[HSE06] anti-rutile Ti₂N, biaxially strained by -1.2% in the (100) plane: V/N = 11.9 Å³ per atom [measured: unstrained Ti2N (P42/mnm): volume = 12.37 Å³/atom (diffraction)]
[PBEsol] V₂TiZr₂N₅ [R3m, rhombohedral]: V/N = 9.9 Å³ per atom
[PBEsol] Nb [R3̄m, rhombohedral]: V/N = 18.0 Å³ per atom [measured: Nb (Im-3m): volume = 18.56 Å³/atom (diffraction)]
[PBEsol] KLi₃Ta₄O₁₂ [Im3̄, cubic]: V/N = 11.0 Å³ per atom
[r²SCAN] Sr₂Pd₃ZnGe₄ [P4̄m2, tetragonal], +1% axial strain in the [001] direction: V/N = 19.9 Å³ per atom
[r²SCAN] ScZr₂In₃ [Cmmm, orthorhombic]: V/N = 22.0 Å³ per atom
[SevenNet-l3i5 (machine-learned potential)] Al₂Ge₂O₇ [C2/c, monoclinic]: V/N = 11.9 Å³ per atom [measured: volume = 11.39 Å³/atom (diffraction)]
[MACE-MPA-0 (machine-learned potential)] chalcopyrite CuAlS₂: V/N = 18.8 Å³ per atom [measured: volume = 18.38 Å³/atom (diffraction)]
[MEAM (force field)] VPd₃ [P6₃/mmc, hexagonal], biaxially strained by +0.75% in the (0001) plane: V/N = 14.6 Å³ per atom [measured: unstrained VPd3 (I4/mmm): volume = 14.34 Å³/atom (diffraction)]
[OFR2] AlAsSSe3 [P1], +1.6% uniaxial strain along [010]: V/N = 26.1 Å³ per atom
[HSE06] CsHBr2 [I4/mcm]: V/N = 36.1 Å³ per atom
[PBEsol] Au3Ge [Pm-3m]: V/N = 17.3 Å³ per atom
[r²SCAN] CaV2O6 [C2/m]: V/N = 14.2 Å³ per atom
[PET-MAD-S 1.6 (machine-learned potential)] Ir₃Si [I4/mcm, tetragonal], biaxially strained by -2% in the (110) plane: V/N = 13.4 Å³ per atom
[PBEsol] Ba3SrRh2O8 [P-3m1]: V/N = 16.7 Å³ per atom
[MACE-MPA-0 (machine-learned potential)] TaCo [Cmcm, orthorhombic]: V/N = 14.2 Å³ per atom
[PET-MAD-S 1.6+D3(BJ) (machine-learned potential)] BaYSe2F [P4/mmm]: V/N = 27.0 Å³ per atom
[HSE06] CsCl-type CdO, P = 12 GPa: V/N = 11.4 Å³ per atom [measured: CdO (Fm-3m) at ambient pressure: volume = 12.94 Å³/atom (diffraction)]
[r²SCAN] H4MnO2Cl2 [C2/m], +3% uniaxial strain along [001] (remark: not the ground state): V/N = 13.0 Å³ per atom [measured: unstrained H4MnO2Cl2 (C2/m): volume = 13.22 Å³/atom (diffraction)]
[r²SCAN] In₂AgSb [P4/mmm, tetragonal]: V/N = 24.5 Å³ per atom
[r²SCAN] Pb5STe4 [Imm2]: V/N = 33.7 Å³ per atom
[PBEsol] Na2O [Pnma]: V/N = 13.2 Å³ per atom [measured: Na2O (Fm-3m): volume = 14.25 Å³/atom (diffraction)]
[PBEsol] Li₂CN₂ [I4/mmm, tetragonal]: V/N = 11.7 Å³ per atom [measured: volume = 11.78 Å³/atom (diffraction)]
[PET-OMat-S (machine-learned potential)] ordered Nb₀.₈Ta₀.₂W [P4/mmm, tetragonal]: V/N = 17.1 Å³ per atom